[r2SCAN] Zn17W18TcN36 (11-1) (Cm, monoclinic) (remark: perhaps lowered by a distortion): E_surf = 1.99 J/m^2
[r2SCAN] UIrAl (P-62m, hexagonal): bulk modulus B = 146 GPa
[r2SCAN] CaCuN (P42/mmc, tetragonal): net magnetization = 0.00 μ_B/atom
[a hydrogen-like model (on r²SCAN's band mass)] Sm3Cu3Sb4 (I-43d, cubic), H interstitial (remark: a hydrogen-like estimate; 4f levels left out): defect donor level below the conduction band edge = 0.00 eV, ionization energy of the deepest defect level, measured from the nearer band edge = 0.00 eV
[PBEsol] FeSi-type cobalt monosilicide: bulk modulus B = 242 GPa [expt.: bulk modulus 207 GPa]
[HSE06+D3] Bi2SnTe4 (R-3m, rhombohedral): average volume per atom = 31.9 Å³/atom
[r2SCAN] V3Mn4Al (112) (Pmmm, orthorhombic): E_surf = 2.08 J/m^2
[HSE06+D3] SmGaTe2 (P21/m, monoclinic): theoretical density = 7.58 g/cm³, energy relative to competing phases = -16 meV per atom
[r2SCAN] TiCrC2 (10-14) (R-3m, rhombohedral) (remark: on (10−14), next to C and Ti): r2SCAN H2(g) dissociative chemisorption barrier = 0.499 eV, ΔE‡_diss(H2*, r²SCAN) = 0.65 eV, H2 dissociation TS energy (r2SCAN) = 0.50 eV, adsorption energy ΔE_ads of H2 dissociated into neighboring fragments, calculated with r2SCAN = 0.34 eV
[r2SCAN] Ca6TiO8 (Fm-3m, cubic): formation energy = -3.28 eV per atom
[r2SCAN] Zn15OsO16 (11-1) (P1, triclinic): E_surf = 1.02 J/m^2
[r2SCAN] LiCo3O6 (C2/m, monoclinic): bulk modulus B = 86 GPa
[r2SCAN] Ag3Al (Pmmn), (102) surface: E_surf = 1.01 J/m^2
[r2SCAN] Bi7WSi8O28 (P1, triclinic) (remark: the magnetic order is undecided): maximum magnetic moment on an individual atom = 1.37 μ_B, magnetization = 0.06 T, magnetic energy difference ΔE = E_other − EFM (lowest-energy other order) = 0.0 meV per magnetic atom
[r2SCAN] Na2Fe2Ge2N (C2/m, monoclinic): bulk modulus B = 61 GPa
[r2SCAN] AuSCN (R3m): average volume per atom = 21.2 Å³/atom
[r2SCAN] Mn6Co5Ge (P3m1, trigonal): maximum magnetic moment on an individual atom = 3.31 μ_B, magnetization = 1.55 T, magnitude of the spin polarisation of the Fermi-level density of states = 85 %, magnetic energy difference ΔE = E_other − EFM (lowest-energy other order) = -109 meV per magnetic atom
[the study of adsorption in HSE06 (starting from r²SCAN's structures)] TbNi2Zn9 (I41/amd), (210) surface: OH adsorption energy (HSE06) = -1.49 eV, HSE06 adsorption energy of Cl = -2.23 eV, HSE06-calculated ΔE_Cl* − ΔE_OH* = -0.732 eV
[r²SCAN+U] SrLaMnSbO6 (Pc, monoclinic), neutral O monovacancy: vacancy-induced Δμ_tot = 0.00 μ_B
[the study of doping limits (r²SCAN+rVV10, against HSE06's band edges)] chalcopyrite BeSiAs2 (I-42d, tetragonal): upper limit of the Fermi level under n-type doping, measured down from the CBM = 0.15 eV, p-type Fermi-level pinning energy above the valence-band maximum = -0.37 eV
[the study of a defect (r²SCAN, against HSE06's band edges)] WZ indium monoarsenide, Mg replacing In: formation energy of the defect with the Fermi level at mid-gap, under growth conditions that favour it = 0.57 eV
[r²SCAN, against HSE06's band edges] ordered Sc0.25Ga0.75N (Cm, monoclinic), Pd interstitial: defect donor level below the conduction band edge = 2.07 eV, ionization energy of the deepest defect level, measured from the nearer band edge = 1.32 eV
[r2SCAN] Y3InO6 (10-1) (P1, triclinic) (remark: may be polar): E_surf = 1.49 J/m^2
[r²SCAN+rVV10] Cu2ZnSiTe4 (I-4): average volume per atom = 26.2 Å³/atom